Compound & Symmetry & System & Theory & Remark & Result & observed \\
\hline
SrCu$_2$O$_4$ & I4$_1$/a & - & r2SCAN0 & - & calculated minimum direct band gap 3.282 eV & - \\
PdO$_2$ & P-3m1 & - & DD-PBE0 & - & calculated minimum direct band gap 2.579 eV & - \\
YTi2N3 & P-3m1 & - & r2SCAN+SOC & - & average volume per atom 10.9 Å³/atom & - \\
MgBiSbF12 & P1 & -1.5% biaxial strain in the (001) plane & HSE06+D3(BJ) & - & min. optical phonon freq. at Γ (imag. as negative) 69.28 cm-1 & - \\
Ge$_2$CSi$_5$ & I-4 & - & SevenNet-0 (machine-learned potential) & - & max. Γ phonon freq. (computed cell) 601.0 cm-1; Ge$_3$Si$_5$–C$_3$Si$_5$ mixing energy (I-42m endmembers as reference) 103.6 meV atom⁻¹ & - \\
Mn2VO4 & C2/m & - & rMS-RPBEl & not the ground state; doubtful: it includes the strain energy of another functional's geometry & formation energy per atom -1.76 eV per atom & - \\
ZnBe$_4$Se$_2$Te$_3$ & I-4m2 & - & r²SCAN & - & average volume per atom 21.5 Å³/atom & - \\
TaNb$_2$WP$_4$ & Pmm2 & - & HSE & - & calculated E$_{gap}$ 0.00 eV & - \\
Pb$_2$Sn$_4$TeSe$_5$ & C2 & - & PBE0+SOC & doubtful: it includes the strain energy of another functional's geometry & PbSn$_2$Te$_3$–PbSn$_2$Se$_3$ mixing energy (Immm endmembers as reference) -7.104 meV atom⁻¹ & - \\
Cs$_2$NaFeCl$_6$ double perovskite & - & - & GGA-PBEsol & - & maximum site-projected spin moment 3.900 Bohr magnetons & ordered moment 3.4 μB (for Fe, 1.5 K, neutron powder diffraction) \\
Ca2Al2O5 & Fmmm & - & HSE & - & a-axis length 7.447 angstrom; cell length b 7.643 angstrom; c-axis lattice parameter 14.40 angstrom; mass per unit volume 3.470 g/cc; average nearest-neighbor distance ⟨d$_{NN}$⟩ 1.907 angstrom; average distance from Al to its 4 nearest neighbors 1.834 angstrom & Ca2Al2O5 (Ima2): density 3.481 g/cm³ (X-ray density) \\
K$_3$Na$_6$As$_2$P & Immm & biaxially strained by +3% in the (010) plane & HSE & - & calculated minimum direct band gap 1.092 eV; strain energy per atom 5.675 meV atom⁻¹; avg. in-plane stress (+ = tension) 1.191 GPa & - \\
Ca$_2$SiO$_4$ & Pbam & - & HSE06+BSE & - & n at 589 nm including e–h interaction 1.898 & Ca2SiO4 (β (larnite), P21/c): refractive index 1.715 (at 589 nm) \\
In$_4$AlP$_4$As & Imm2 & biaxially strained by +1.5% in the (010) plane & r2SCANh & - & average volume per atom 25.5 Å³/atom & - \\
Ga6NP2As3 & P3m1 & - & r2SCAN+SOC & - & average volume per atom 19.9 Å³/atom & - \\
Pb4GeSn3 & Cmm2 & +3.6% uniaxial strain along [001] & r2SCAN+SOC & - & average volume per atom 37.3 Å³/atom & - \\
SrHOI & P6$_3$mc & at 1.5 GPa & r2SCANh & - & calculated E$_{gap}$ 4.87 eV & - \\
CrAu4 & C2/m & +1.5% biaxial strain in the (001) plane & GGA-PBEsol & - & average volume per atom 16.6 Å³/atom & - \\
PdNi2Al & P4/mmm & -1.5% uniaxial strain along [001] & HSE & - & average volume per atom 12.6 Å³/atom & - \\
MgAgInTe$_3$ & Cm & - & optPBE-vdW & doubtful: the gap is so narrow that the bands may be inverted & electron band mass 0.07 m_0 & - \\
Hf3PtSe8 & P-3m1 & -1.6% biaxial strain in the (0001) plane & rVV10 & - & min. optical phonon freq. at Γ (imag. as negative) 15.66 cm-1 & - \\
Pt3Cd & Pm-3m & +0.8% biaxial strain in the (001) plane & LDA & - & calculated E$_{gap}$ 0.00 eV & - \\
KGe$_2$H$_3$O$_5$ & P1 & - & HSE & - & bulk modulus B 37 GPa & - \\
Cd$_6$SSe$_5$ & C2/m & - & PET-OMAD-S (machine-learned potential) & - & formation energy per atom -0.48 eV per atom & - \\